According to PBE, KMn2O5 in P-1, #2 has a volume of 14 Å³ per atom. According to r2SCAN, CaZnSi in P63/mmc, #194 (without spin polarization) has a density of 3.51 g/cm³, a cohesive energy of 3.27 eV/atom and a states at Fermi level of 0.14 per eV per atom. According to r²SCAN+U+rVV10, Zn3MnO4 in Pmc21, #26 has a volume of 12 Å³ per atom. At the r2SCAN level, NaFe3O2N2 in P21, #4 shows an energy of formation of -0.9 eV per atom. At the r²SCAN+rVV10 level, Cs2Tl5SbF10 in P1, #1 shows a density of 6.56 g/cm³ and a cohesive energy of 3.65 eV/atom. At the r2SCAN level, LiCaAu2P2 in P-3m1 shows a net moment of 0.0 μB per atom. At the r2SCAN level, Ni3Al6Si in Fmm2, #42 shows a net moment of 0.0 μB per atom. At the HSE06 level, FrAcSeBr2 in Pnma, #62 shows a theoretical least direct gap of 3.68 eV. At the r²SCAN+U level, RbCo2F6 in P4/nmm, #129 shows a volume of 14 Å³ per atom. According to r2SCAN, tetragonal indium(II) telluride has a volume of 33 Å³ per atom. Measurements on InTe (Fm-3m) find a volume of 29.22 Å³/atom (diffraction). At the r²SCAN+rVV10 level, Sr4SiI4 in P21/m, #11 shows a theoretical band gap of 0.7 eV. At the PBE level, Ba2MnCl6 in Fm-3m, #225 shows an energy of formation of -2.0 eV per atom. According to r²SCAN+rVV10, CsGa27Ge25Te26 in R3, #146 has an energy of formation of -0.3 eV per atom. According to r²SCAN+U, Li3Cr2O5 in P-1, #2 has a theoretical band gap of 0.0 eV. At the PBE level, MgHfN2 in R-3m, #166 shows a density of 8.39 g/cm³ and a cohesive energy of 6.02 eV/atom. According to r²SCAN+D4, PCl9 in Imm2 has a net moment of 0.0 μB per atom. At the r2SCAN level, Fe6PdInN2 in Fm-3m, #225 shows a theoretical band gap of 0.0 eV. According to r²SCAN+rVV10, TlAl2AsO6 in P-3, #147 has a shear modulus of 33 GPa and a Young's modulus of 82.4 GPa. At the PBE level, MgCu4Sn in F-43m shows a net moment of 0.0 μB per atom. According to r2SCAN, chromous sulfide in Cmcm, #63 has a largest atomic moment of 3.31 μB, a magnetisation of 0.00 T, a size of the spin polarisation at Fermi level of 0.0 % and a lead of parallel spins over the best other order of -71 meV per magnetic atom. When CrS (C2/c) is measured, the ordered moment is 3.4 μB (for Cr, 77 K). According to r2SCAN, Re2Be4C3 in P63/mmc has a net moment of 0.0 μB per atom. According to r2SCAN, CoAl(BO3)2 in R-3, #148 has a net moment of 0.0 μB per atom. At the r2SCAN level, Al2SnO5 in C2/c, #15 shows a density of 5.39 g/cm³, an energy above competing phases of 45 meV/atom and a cohesive energy of 5.80 eV/atom. At the LDA against the same mixture level, Ba3MoO6 in P21/c (compare: mixture) shows an energy in LDA above the mixture of its competing phases of 17 meV per atom. At the r2SCAN level, ordered Hf0.8Zr0.2O2 in R-3m, #166 shows a density of 9.87 g/cm³, an energy above competing phases of 76 meV/atom and a cohesive energy of 7.68 eV/atom. At the r2SCAN level, TmMg4Ir4 in I4/m (remark: 4f moments left out) shows a net moment of 0.0 μB per atom. According to r²SCAN+U, Sr5V2P2O6 in P63/mmc, #194 has a largest atomic moment of 0.44 μB, a magnetisation of 0.00 T and a lead of parallel spins over the best other order of -39.7 meV per magnetic atom. At the r²SCAN+rVV10 level, KNi2Ge2 in I4/mmm, #139 (without spin polarization) shows a density of 5.10 g/cm³, a cohesive energy of 3.93 eV/atom and a states at Fermi level of 0.536 per eV per atom. At the PET-OMat, harmonic (on a structure that the potential relaxed and DFT didn't) level, HgFe2NbO6 in P-1 shows a lowest optical phonon at Γ (negative if imaginary) by a learned potential of 30 cm⁻¹, a highest phonon at Γ without the LO shift by a learned potential of 771 cm⁻¹, a lowest phonon among the waves that double the cell (negative if imaginary) by a learned potential of 9 cm⁻¹, a most imaginary phonon (negative, or 0 if there is none) by a learned potential of 0 cm⁻¹, a top of the phonon spectrum by a learned potential of 790 cm⁻¹ and a mean phonon frequency by a learned potential of 326 cm⁻¹. According to PBE, CsCl-type titanium nickelide has a density of 6.48 g/cm³, an energy above competing phases of 48 meV/atom, a cohesive energy of 5.38 eV/atom and a states at Fermi level of 1.40 per eV per atom. In experiments on TiNi (Pm-3m), the density is 6.5 g/cm³ (β). According to r²SCAN+rVV10, MnGeTe3 in Cc, #9 has a largest atomic moment of 4.25 μB, a magnetisation of 0.00 T and a lead of parallel spins over the best other order of -50 meV per magnetic atom. According to r2SCAN, BeCN2 in Cmc21, #36 has a density of 2.70 g/cm³, an energy above competing phases of -82 meV/atom and a cohesive energy of 5.84 eV/atom.